Simulation summary

Crystal  Symmetry  System  Functional  Remark  ω<sub>max</sub>(Γ) [cm-1]  measured
CaFCl  P4/nmm  -0.75% biaxial strain in the (001) plane  LDA  without LO-TO splitting  362  -
ZnSiN2  P3m1  at 6 GPa  PET-OMAD-S (machine-learned potential)  without LO-TO splitting  1027  -
zirconium(IV) silicate  P2  -  r²SCAN  without LO-TO splitting  1092  ZrSiO4 (zircon, tetragonal, I41/amd): highest zone-centre phonon 1008 cm⁻¹ (Raman spectroscopy)
ZnMgNF  P-6m2  -3% equibiaxial strain in (0001)  GGA-PBEsol  without LO-TO splitting  505  -
BaAl2HfO6  P4/mmm  -  MACE-MPA-0+D3(BJ) (machine-learned potential)  without LO-TO splitting  859  -
ordered SnHf<sub>0.5</sub>Ti<sub>0.5</sub>O<sub>3</sub>  Amm2  -  GGA-PBEsol  without LO-TO splitting  730  -
tantalum silicide (TaSi)  Cmmm  -  GGA-PBEsol  without LO-TO splitting  398  -
2H-SiC  P63mc  -1% uniaxial strain along [0001]  GGA-PBE  without LO-TO splitting  831  unstrained SiC (3C (zinc blende), F-43m): highest zone-centre phonon 797.5 cm⁻¹ (292 K, FTIR reflectance)
SnSi7C8  Pm  -  SevenNet-0 (machine-learned potential)  without LO-TO splitting  851  -
zirconium tungsten telluride (ZrWTe<sub>8</sub>)  P422  -  GGA-PBE  without LO-TO splitting  197  -
scandium(III) nitride  P6<sub>3</sub>mc  keeping the InN lattice  GGA-PBEsol  without LO-TO splitting  520  ScN (Fm-3m): highest zone-centre phonon 340.7 cm⁻¹ (film, spectroscopic ellipsometry)
monoclinic indium(II) selenide  -  -  PBE+D3(BJ)  without LO-TO splitting  213  InSe (gamma (layered), R3m): highest zone-centre phonon 227 cm⁻¹ (Raman)
theta-aluminum(III) oxide  -  +3% equibiaxial strain in (001)  GGA-PBEsol  without LO-TO splitting  805  unstrained Al2O3 (corundum, R-3c): highest zone-centre phonon 751 cm⁻¹ (ceramic, Raman backscattering)
GeSi<sub>2</sub>N<sub>4</sub>  Imma  -  r²SCAN  without LO-TO splitting  930  -
BC<sub>2</sub>N  P222<sub>1</sub>  -2.4% (010) biaxial strain, out-of-plane dimension fixed  GGA-PBEsol  without LO-TO splitting  1301  -
ordered Sc<sub>0.75</sub>Ga<sub>0.25</sub>N  R-3m  -  GGA-PBEsol  without LO-TO splitting  661  -
AlB2-type ScB2  P6/mmm  -  GGA-PBEsol  without LO-TO splitting  762  -
titanium orthosilicate  Cmmm  keeping the SnSiO<sub>4</sub> lattice  LDA  without LO-TO splitting  769  -
BaTiO3  Amm2  -  GGA-PBEsol  without LO-TO splitting  513  highest zone-centre phonon 532 cm⁻¹ (Raman scattering)
LiGaS2  P-3m1  -1.5% biaxial strain in the (0001) plane  GGA-PBEsol  without LO-TO splitting  375  -
TaS2  -  sheet, +0.75% biaxial strain in its plane  GGA-PBEsol  without LO-TO splitting  391  -
ordered W<sub>0.5</sub>Mo<sub>0.5</sub>O<sub>2</sub>  P-6m2  -  rev-vdW-DF2  without LO-TO splitting  716  -
indium palladium bismuth antimonide (InPd<sub>2</sub>BiSb<sub>2</sub>)  R3m  -  PET-OMat-S (machine-learned potential)  without LO-TO splitting  134  -
scandium gallium nitride (Sc<sub>2</sub>GaN<sub>3</sub>)  Immm  +3.6% uniaxial deformation along [100]  PET-OMat-S (machine-learned potential)  without LO-TO splitting  559  -
iridium platinum palladium silicide (Ir<sub>2</sub>PtPdSi<sub>4</sub>)  Pm  -  PET-MAD-S 1.6 (machine-learned potential)  without LO-TO splitting  420  -
Zn-Zr compound ZnZr<sub>2</sub>  I4/mmm  -  LDA  without LO-TO splitting  199  -
trigonal tellurium  -  -0.75% equibiaxial strain in (10-10)  GGA-PBE  without LO-TO splitting  131  unstrained Te (P3121): highest zone-centre phonon 141.2 cm⁻¹ (powder, Raman)
cadmium mercury sulfide (Cd<sub>2</sub>HgS<sub>3</sub>)  P3m1  -  PET-OMAD-S (machine-learned potential)  without LO-TO splitting  288  -
HfRe2  P63/mmc  +0.75% biaxial strain in the (0001) plane  SevenNet-l3i5 (machine-learned potential)  without LO-TO splitting  264  -
In2BAsSb2  P3m1  -  PET-OMat-S (machine-learned potential)  without LO-TO splitting  558  -
BeCdSSe  P3m1  -  GGA-PBE  without LO-TO splitting  505  -
magnesium tin sulfide (MgSnS<sub>2</sub>)  P4/mmm  -  MACE-MPA-0 (machine-learned potential)  without LO-TO splitting  182  -